First-principles data

DD-r²SCANH predicts that V4I3Br5 [Cm] (remark: not the ground state) has a magnetic moment per atom of 1.00 μ_B/atom.

HSE06 gives In2AlGaP3As [Cm] (-1% isotropic strain within the (010) plane) a computed energy band gap of 1.85 eV.

Measurements on FeC2N2S2 (C2/m) find an ordered moment of 4.95 μB (for Fe, 10 K, neutron powder diffraction). HISS predicts that FeC2N2S2 [C2/m] (remark: not the ground state) has a maximum local spin moment of 3.494 Bohr magnetons.

CAM-B3LYP gives Sr4HfPbO8 [P2/m] a mean atomic volume of 15.3 Å³/atom.